Calculated properties

According to r2SCAN, orthorhombic GaLuO₃ has a hole polaron level depth (ε_pol − E_VBM) of 1.87 eV and a self-trapping energy for holes of 0.649 eV.

According to r2SCAN, CaNiSc in Cmcm has a bulk modulus of 41 GPa.

At the the study of a defect (r2SCAN, against HSE06's band edges) level, Tm incorporated on the Sn sublattice in Cd2SnSiP4 in I-4 shows a defect formation energy at mid-gap under the most favorable growth conditions of 1.71 eV and a defect formation energy E_f (most stable site, E_F at mid-gap, growth conditions favoring the defect) of 1.71 eV.

At the r2SCAN level, B₂CaRu₂ in I4/mmm shows an E_f of -0.42 eV/atom.

According to r2SCAN+rVV10, GaO₃Pr in Pnma (remark: 4f levels left out) has a theoretical E_gap of 4.60 eV.

At the r2SCAN+rVV10 level, RbAg3Te2 in C2/m shows an average volume per atom of 28.1 Å³ per atom. In the lab, it shows a volume of 28.47 Å³/atom (diffraction).

At the r2SCAN level, AuCu₃Ga in Pnma shows an average volume per atom of 13.3 Å³ per atom.

According to HSE06, K2Zn(NH2)4 in P21/c has a theoretical min. direct gap of 3.72 eV.

According to the study of adsorption in HSE06+D4 (starting from r2SCAN's structures), a (011̄2) slab of N₈Sc₅Zr₃ in R3̄m has a HSE06+D4 adsorption energy of oxygen of -0.15 eV.

At the r2SCAN level, a (111) slab of CuZr₂ in C2/m shows a WF of 3.87 eV.

At the r2SCAN level, the (10-1) surface of MgZr2N3 in C2/m shows a WF of 2.18 eV.

According to r2SCAN+rVV10, the (100) surface of Cu2GaTe3 in Imm2 has a WF of 5.21 eV.

According to r2SCAN+rVV10, a neutral tellurium vacancy (V_Te) in In₂Se₄Te in I4/m (μ_Te at the Te-rich limit) has a formation energy of 2.23 eV.

At the r2SCAN level, a (101̄1) slab of O₆Ru₂Sr in P3̄1m shows a γ_surf of 0.87 J m-2.

At the r2SCAN level, CaAuGe in Pnma shows an elongation of the Wulff polyhedron of 1.14, a flatness of the Wulff construction of 1.218, an area fraction of the dominant facet family in the Wulff shape of 37 %, a mean surface energy of the equilibrium morphology of 0.88 J m-2, a formation energy of a 5-nanometer particle of -0.638 eV/atom and a degree of sphericity of the equilibrium crystal habit of 0.93.

At the r2SCAN+U level, SrLaFeO4 in P4/nmm shows a bulk modulus of 144 GPa.

According to r2SCAN, a (111) slab of BHf in Cmcm has a WF of 3.88 eV.

According to r2SCAN, Ru4Ir5 in I4/mmm has an average volume per atom of 13.9 Å³ per atom.

According to B3LYP, AuCu₇N₁₆P₈ in I4̄ has a theoretical E_gap of 3.66 eV.

At the r2SCAN+rVV10 level, a (100) slab of Sb₃Se₂Te₂ in C2/m shows a WF of 4.13 eV.

According to r2SCAN, a neutral magnesium vacancy (V_Mg) in GeLi₂MgO₄ in Pc has a vacancy-induced Δμ_tot of 0.00 μB.

At the r2SCAN level, a (100) slab of Cu₃PdZr₄ in Pmm2 shows a γ_surf of 1.78 J m-2.

According to r2SCAN+rVV10, a (011) slab of Ba₂GeSb₂ in P2₁/c has a γ_surf of 0.59 J m-2.

According to r2SCAN+rVV10, AlGa₂Sb₃ in I4̄m2 has a net spin moment of 0.00 μB/atom.